Task: estimate the r²SCAN result for BaCuFeSe3 (Ama2).
Answer: total magnetic moment per atom 0.00 μB per atom

Q: What does TASK give for RhSeCl (P6₃mc)?
A: The excess of the minimum direct energy gap over Eg (DFT, TASK functional) is 0.25 eV.

Task: estimate the r2SCAN+rVV10 result for Rb2CaSiS4 (I-42m).
Answer: volume 26.4 Å³/atom

Q: What does r2SCANh give for BeIn2S4 (Pnma)?
A: The calculated bandgap energy is 2.28 eV.

Q: What does DD-r2SCANH with spin-orbit coupling give for LaSbOSe2 (P2/c)?
A: The calculated bandgap energy is 1.14 eV.
In experiments on LaSbOSe2 (P4/nmm), the band gap is 1.0 eV (powder, diffuse reflectance).

Task: estimate the PBEsol+DMFT at 600 K, paramagnetic result for NiMo2O6 (Pbcn) (double counting: following, kelvin: 600).
Answer: Eg (DMFT, paramagnetic) 0.4 eV, largest long-lived local moment along one axis in paramagnetic DMFT 1.8 μ_B and highest DMFT-calculated instantaneous local moment along the quantization axis 1.89 μ_B

Task: estimate the r²SCAN result for CaLaNiN2 (Cmcm) (no spin).
Answer: volume 17.2 Å³/atom

Q: What does r²SCAN give for CsTh₂Se₆ (Immm)?
A: The density is 6.32 g/cm^3, the decomposition energy ΔEd (compound minus competing phases) is -44 meV per atom, the energy of cohesion is 4.79 eV atom⁻¹ and the Fermi-level density of states is 0.08 per eV per atom.